Formula & Symmetry & System & Theory & Bulk modulus B_0 [GPa] & measured \\
\hline
InSr2SbO6 & P4/mmm & at the lattice parameters of Ba2InSbO6 & MACE-MPA-0+D3(BJ) (machine-learned potential) & 97 & - \\
Ce3TiO8 & C2/m & - & GGA-PBEsol & 200 & - \\
cubic germanium monosulfide & Fm-3m & - & rev-vdW-DF2 & 66 & GeS (alpha-SnS type, Pnma): bulk modulus = 40.7 GPa \\
antiperovskite InSc3N & Pm-3m & - & MACE-MPA-0 (machine-learned potential) & 101 & - \\
AlInO3 & R3c & - & SevenNet-0 (machine-learned potential) & 161 & - \\
HgCd5Se5Te & Cm & - & PET-MAD-S 1.6 (machine-learned potential) & 45 & - \\
PbP & Fm-3m & at 4 GPa & PET-OMat-S (machine-learned potential) & 78 & - \\
wurtzite cadmium telluride & P63mc & - & GGA-PBEsol & 42 & CdTe (cubic ZnS type, F-43m): bulk modulus = 42 GPa (mean cation polyhedral modulus, equals crystal's by symmetry) \\
GeSi9 & Imm2 & - & PET-OMAD-S (machine-learned potential) & 86 & - \\
BaFe2TiO6 & R3 & - & rigid-ion Morse (force field) & 153 & - \\
CaSrZr2O6 & Cmmm & - & rigid-ion Morse (force field) & 170 & - \\
HfGeO4 & Cmmm & - & MACE-MPA-0+D3(BJ) (machine-learned potential) & 202 & HfGeO4 (I41/a): bulk modulus = 242 GPa (high-pressure angle-dispersive powder X-ray diffraction) \\
Hf4ZnCdO10 & Amm2 & - & MACE-MPA-0 (machine-learned potential) & 135 & - \\
PtGeAs & F-43m & - & GGA-PBE & 120 & - \\
AlGa2N3 & Imm2 & - & GGA-PBE & 179 & - \\
MgCu2-type YNi2 & - & - & GGA-PBE & 128 & - \\
PdPt3Ge2Si2 & Pm & - & MACE-MPA-0 (machine-learned potential) & 155 & - \\
TaBiBr8 & P2/m & - & PET-OMat-S+D3(BJ) (machine-learned potential) & 14 & - \\
rhombohedral germanium monoselenide & R3m & - & DFT-LDA & 54 & GeSe (Pnma): bulk modulus = 37.9 GPa \\
Y4PSe3 & Pm-3m & - & SevenNet-l3i5 (machine-learned potential) & 84 & - \\
Na2HfMoO6 & R3 & - & PET-OMAD-S (machine-learned potential) & 123 & - \\
MgTiO3 & R-3 & on the lattice of MgSiO3 & rigid-ion Morse (force field) & 308 & MgTiO3 (R-3): bulk modulus = 161 GPa (single crystal, high-pressure single-crystal X-ray diffraction) \\
GaP & P63mc & on the lattice of InP & GGA-PBE & 19 & unstrained GaP (zincblende, F-43m): bulk modulus = 88 GPa \\
InGa2BAs4 & Pm & - & PET-OMAD-S (machine-learned potential) & 69 & - \\
GaAs & P63mc & on the lattice of InAs & GFN1-xTB (tight binding) & 26 & unstrained GaAs (F-43m): bulk modulus = 76 GPa (polycrystal, 298 K) \\
thallium indium diselenide & I4/mcm & - & DFT-LDA & 36 & - \\
Heusler AlRu2Ta & Fm-3m & - & PET-OMat-S (machine-learned potential) & 233 & - \\
zincblende boron phosphide & - & - & GFN1-xTB (tight binding) & 163 & bulk modulus = 169 GPa \\
In6PN5 & P31m & - & PET-OMAD-S (machine-learned potential) & 115 & - \\
antiperovskite tetracobalt nitride & - & - & GGA-PBEsol & 254 & - \\
Y3Sc4N7 & C2/m & - & PET-OMat-S (machine-learned potential) & 169 & - \\
Ti2N2O & Cmc21 & - & SevenNet-0+D3(BJ) (machine-learned potential) & 39 & - \\